Crystal; Symmetry; System; Functional; Remark; Result; experiment
ZrNi₃GeSi₃; Pm; -; PBEsol; -; mean Zr-site bond distance (CN = 12) 2.929 Å; -
Li₂Zn₃Te₄; P4̄3m; (111) in-plane biaxial strain of +1.6%; PBEsol; -; volume per atom 26.5 Å³ per atom; -
Si₃C; R3m; -; Tersoff (force field); without LO-TO splitting; ω_max(Γ) 881 1/cm; -
PtNi₂Cu₄; R3m; +1% uniaxial deformation along [0001]; PET-OMat-S (machine-learned potential); -; "ΔE vs. the undeformed cell 0.836 meV per atom; uniaxial stress σ (positive in tension) 2.222 GPa"; -
BN; F-43m; -; HSE06; -; theoretical electronic band gap 5.97 eV; band gap = 6.36 eV (cubic, indirect)
Ba₂SbI; P3m1; -; PBEsol; -; "mass density 4.290 g/cm^3; mean nearest-neighbour distance 3.423 Å; cell parameter a 5.082 Å; cell parameter along the c axis 9.056 Å; average Ba-site bond length (first coordination sphere) 3.478 Å"; -
Fe₂PBr; R3m; -; PBE; -; E_f 0.10 eV per atom; -
PdIr₃Ge₄; Pm; -; PET-OMat-S (machine-learned potential); -; E_f -0.37 eV per atom; -
TlBiS₂ (thallium bismuth sulfide); R3̄m; -; PBEsol; doubtful: the gap is so narrow that the bands may be crossed or inverted; theoretical electronic band gap 0.09 eV; band gap = 0.4 eV
cubic perovskite lanthanum aluminate; -; -; PBEsol; without LO-TO splitting; ω_max(Γ) 693 1/cm; -
Y2Ti2O3S3; P-4m2; at 2.5 GPa; PBE; -; total magnetic moment per atom 0.10 μB/atom; -
CaVOF₄; Fdd2; -; PBE+U; -; volume per atom 15.4 Å³ per atom; -
Cs₂LiInBr₆; I4/mmm; -; PET-MAD-S 1.6 (machine-learned potential); -; volume per atom 32.5 Å³ per atom; -
Sn2GeSi5; Cmm2; -; r²SCAN; doubtful: it includes the strain energy of another functional's geometry; E_f 0.12 eV per atom; -
ordered AlAs₀.₅P₀.₅; R3m; -; PET-OMAD-S (machine-learned potential); -; E_f -0.49 eV per atom; -
TbSnAs; P6̄m2; -; MACE-MPA-0 (machine-learned potential); -; "elastic stiffness c11 75.76 GPa; elastic stiffness c12 127.4 GPa; elastic stiffness c13 32.14 GPa; elastic stiffness c33 74.34 GPa; elastic stiffness c44 16.56 GPa"; -
GdRu2Si2; I4/mmm; -; PET-OMat-S (machine-learned potential); -; E_f -0.87 eV per atom; -
MgIr₂O₄; Fd3̄m; (001) in-plane biaxial strain of +1%; PBEsol; -; "ΔE vs. the undeformed cell 1.134 meV per atom; average in-plane stress (tensile positive) 1.667 GPa"; -
K₂TaNbO₆; P4/mmm; (001) in-plane biaxial strain of +2%; PBEsol; without LO-TO splitting; ω_max(Γ) 838 1/cm; -
SnO₂ (tin dioxide); C2; (001) in-plane biaxial strain of -1%; PBEsol; -; volume per atom 26.7 Å³ per atom; unstrained SnO2 (P42/mnm): volume = 11.97 Å³/atom (diffraction)
SrCaTi₂O₆; Cmcm; -2.25% equibiaxial strain in (010), other strain components zero; PBEsol; doubtful; ΔE vs. the undeformed cell 16.17 meV per atom; -
ordered Mg₀.₅Zn₀.₅O; R3̄m; (0001) in-plane biaxial strain of +1.2%; PBEsol; -; "frequency of the lowest Γ-point optical mode (negative values denote imaginary frequencies) 159.7 1/cm; relative permittivity ε_r (electronic contribution, averaged over directions) 4.077; directionally averaged long-wavelength refractive index 2.019; optical birefringence (extraordinary minus ordinary) -0.030"; -
10H-zinc sulfide; P6₃mc; initial structure: P63mc; WC; -; volume per atom 19.7 Å³ per atom; volume = 19.76 Å³/atom (10-layer polytype, diffraction)
B₂NP; P3m1; -; RPBE; -; E_f -0.15 eV per atom; -